When BaTeO3 (P21/m) is measured, the volume is 18.76 Å³/atom (diffraction). We ran r2SCAN on orthorhombic BaTeO3 in Pnma, #62 and found that its atomic volume is 19.9 Å^3/atom.